According to PBEsol, TaNb3S8 in Cmmm has a density of 5.014 g/cm³, a mean distance to the nearest neighbour of 2.407 Å, a lattice constant a of 8.478 Å, a lattice constant b of 8.489 Å, a lattice constant c of 6.591 Å and a mean distance from the S site to its 3 nearest neighbours of 2.434 Å.

According to PBEsol, rhombohedral ordered Na0.5Li0.5TaO3 in R3 has a hole mass (harmonic mean over directions) of 2.314 m_e.

According to PBE, TiTaAlC in P-3m1 (P-3m1 order with 0% unlike pairs) has a volume of 14 Å³ per atom.

At the PBEsol level, trigonal ordered Sn0.625Si0.375 in P3m1 (biaxial ε∥ = -1.5%, (0001) plane) shows a volume of 28 Å³ per atom.

According to PBE, monoclinic Mg2ScGa3O8 in Cm has a mean electron effective mass of 0.30 electron masses.

At the PBE+D3(BJ) level, MoReSe4 in Cm shows a density of states within about 0.2 eV of the Fermi level of 0.416 states/eV per atom.

According to PBEsol, hexagonal diamond Si (biaxial ε∥ = -1.5%, (0001) plane) (remark: doubtful) has a mean electronic relative permittivity of 13.44. Experiment gives unstrained Si (Fd-3m) an electronic permittivity of 11.7 (from n squared).

At the RPBE level, NiAl in Pmmn (remark: doubtful: it includes the strain energy of another functional's geometry) shows a formation energy of -0.4 eV per atom. In the lab, NiAl (Pm-3m) shows a formation enthalpy of -118.5 kJ/mol (298 K).

At the SevenNet-l3i5 (machine-learned potential) level, tetragonal V2ZnAl in P4/mmm shows a formation energy of -0.1 eV per atom.

According to LDA, trigonal K2PdC2 in P-3m1 (under uniaxial strain of +2.4% in the [0001] direction) (remark: without LO-TO splitting) has a highest zone-center phonon frequency of 1803 cm⁻¹. When unstrained K2PdC2 (P-3m1) is measured, the highest zone-centre phonon is 1850 cm⁻¹ (powder, Raman).

According to PBE, a sheet of Al4TeSe2S has a theoretical band gap of 1.6 eV.

According to PBEsol, GeTaCSn in P3m1 has a volume of 18 Å³ per atom.

At the LAK level, rhombohedral ordered MgS0.8Se0.2 in R3m (remark: doubtful: it includes the strain energy of another functional's geometry) shows a formation energy of -1.6 eV per atom.

At the PBE level, orthorhombic ordered Ga0.5Al0.5As in Pmn21 shows a theoretical smallest direct gap of 1.095 eV.

According to r²SCAN, cubic BaMoO3 has a bulk modulus of 194 GPa.

At the r²SCAN+rVV10 level, trigonal SnSbBr in P3m1 shows a density of states within about 0.2 eV of the Fermi level of 0.179 states/eV per atom and a mean Fermi velocity of 2.977 10⁵ m/s.

At the PBEsol level, tetragonal ordered Ba0.5Sr0.5TiO3 in P4/mmm (biaxial ε∥ = +3%, (001) plane) shows a lattice constant a of 5.743 Å, a lattice constant c of 3.869 Å, a density of 5.422 g/cm³, a mean distance to the nearest neighbour of 2.147 Å, a shortest distance from O to its first shell of neighbours of 1.934 Å and a longest distance from O to its first shell of neighbours of 2.031 Å.

According to PET-OMat-S (machine-learned potential), TaNbW2C4 in P2/m (+1% biaxial strain in the (100) plane) has an energy relative to the unstrained cell of 3.475 meV/atom and a mean in-plane stress, positive in tension of 5.074 GPa.

According to PBEsol, orthorhombic FeCo3 in Pmm2 (biaxial ε∥ = -0.5%, (001) plane) has a longest distance from Co to its first shell of neighbours of 2.486 Å and a strain normal to the (001) plane of 0.466 %.

At the PBEsol level, a sheet of ScInSe2Te (remark: doubtful) shows an electron affinity of 4.7 eV.

According to PBEsol, LaFe3B4O12 in R32 (remark: not the ground state; doubtful) has a mean electron effective mass of 7.01 electron masses.

According to PBEsol, ZnGeSi2O7 in C2 has a formation energy of -2.3 eV per atom.

According to PET-OMat-S (machine-learned potential), ThRu2Ge2 in I4/mmm has a formation energy of -0.7 eV per atom.

At the PBE+D3(BJ) level, α-Bi2Se3 shows a theoretical band gap of 0.2 eV. In the lab, Bi2Se3 (R-3m) shows a band gap of 0.3 eV (rhombohedral, single crystal).

According to LDA, cubic RuIr in Pm-3m (remark: doubtful) has a formation energy of 0.7 eV per atom.

According to PBEsol, tetragonal WO3 in P4/nmm (+3% uniaxial deformation along [110], cell otherwise fixed) has a theoretical band gap of 0.5 eV. When unstrained WO3 (P21/c) is measured, the band gap is 2.7 eV (indirect).

According to r²SCAN, cubic LiZrZn2 in Fm-3m (under 2 GPa pressure) has a volume of 16 Å³ per atom.

According to MACE-MPA-0 (machine-learned potential), cubic WNiAl2 in Fm-3m has a volume of 13 Å³ per atom.

According to PBE, spinel CuCo2O4 (biaxial ε∥ = +1.6%, (001) plane) has a theoretical band gap of 0.0 eV. Experimentally, unstrained CuCo2O4 (spinel, Fd-3m) has an optical gap of 1.38 eV (powder, direct transition, 32 nm crystallites, diffuse reflectance).

At the PBE level, orthorhombic PdNi6AgIn4 in Pmm2 (biaxial ε∥ = +2.25%, (001) plane) shows a lattice constant a of 4.532 Å, a lattice constant b of 5.302 Å, a lattice constant c of 8.701 Å, a density of 8.147 g/cm³, a mean distance to the nearest neighbour of 2.572 Å and a shortest distance from In to its first shell of neighbours of 2.562 Å.

According to SCAN, half-Heusler MnPdSb in F-43m (spins ferromagnetic) (remark: doubtful: it includes the strain energy of another functional's geometry) has a formation energy of -0.5 eV per atom.

At the SevenNet-0 (machine-learned potential) level, cubic Al3BSb4 in P-43m shows a volume of 27 Å³ per atom.